DFT results

Calculations on ordered Hg0.5Zn0.5SnTe2 (space group C2/m, monoclinic) with PET-MAD-S 1.6 (machine-learned potential) yield a lowest Γ-point phonon frequency excluding acoustic modes (imaginary reported as negative) of 11.79 cm⁻¹. With PBEsol, we obtain for Ag2CdGeSe2Te2 (space group C2) (+1% uniaxial strain along [010]) a lowest Γ-point phonon frequency excluding acoustic modes (imaginary reported as negative) of 27.31 cm⁻¹. With PBEsol, we obtain for Al3Pt (space group Pm-3m, cubic) a lowest Γ-point phonon frequency excluding acoustic modes (imaginary reported as negative) of 103.1 cm⁻¹. With PBEsol, we obtain for KGa2F7 (space group Cmmm) a lowest Γ-point phonon frequency excluding acoustic modes (imaginary reported as negative) of 76.02 cm⁻¹, a mean electronic dielectric constant ε_∞ of 2.419 and a long-wavelength refractive index n_∞ averaged over polarisation directions of 1.555. With PBEsol, we obtain for YScAgIn (space group F-43m, cubic) a lowest Γ-point phonon frequency excluding acoustic modes (imaginary reported as negative) of 65.02 cm⁻¹, an electron-phonon coupling constant λ of 0.396 and a mean free path of electrons at room temperature of 3.164 nm. Calculations on ordered TiPtNiIn0.5Al0.5 (space group P-4m2, tetragonal) with PBEsol yield a lowest Γ-point phonon frequency excluding acoustic modes (imaginary reported as negative) of 63.43 cm⁻¹. With r2SCAN, we obtain for Hg2Zn4S3Se3 (space group P3m1, trigonal) a lowest Γ-point phonon frequency excluding acoustic modes (imaginary reported as negative) of 20.62 cm⁻¹. Calculations on BaPb2Te3 (space group P-3m1, trigonal) with HSE06 yield a lowest Γ-point phonon frequency excluding acoustic modes (imaginary reported as negative) of 31.28 cm⁻¹. Calculations on rhombohedral LaAlO3 (space group R-3c) (+2.4% uniaxial strain along [1-100]) with r2SCAN yield a lowest Γ-point phonon frequency excluding acoustic modes (imaginary reported as negative) of 46.63 cm⁻¹, an average κ_L at room temperature of 9.642 W/m-K, a phonon thermal conductivity κ_ph in the plane normal to c at room temperature of 9.183 W/m-K, a lattice contribution to the c-axis thermal conductivity at room temperature of 10.56 W/m-K and a direction-averaged lattice contribution to the thermal conductivity at room temperature with every element isotopically pure of 9.649 W/m-K. As measured, unstrained LaAlO3 (R-3c) has a thermal conductivity of 0.32 W/(cm K) (single crystal, substrate at superconducting YBCO bolometer operating temperature) and a thermal conductivity of 11.5 W/(m K) (295 K, dc heated bar). Calculations on ordered In0.6Al0.4P0.4Sb0.6 (space group R3m, rhombohedral) (uniaxial [1-100] strain of +1.5%) with PET-OMat-S (machine-learned potential) yield a lowest Γ-point phonon frequency excluding acoustic modes (imaginary reported as negative) of 25.47 cm⁻¹. With r2SCAN, we obtain for TiSi2C3 (space group P3m1, trigonal) (under 10 GPa) a lowest Γ-point phonon frequency excluding acoustic modes (imaginary reported as negative) of 47.18 cm⁻¹. Calculations on AgInGa4S4Se4 (space group P-42m, tetragonal) (+2.25% [110]/[001] shear strain) with PET-OMAD-S (machine-learned potential) yield a lowest Γ-point phonon frequency excluding acoustic modes (imaginary reported as negative) of 34.35 cm⁻¹.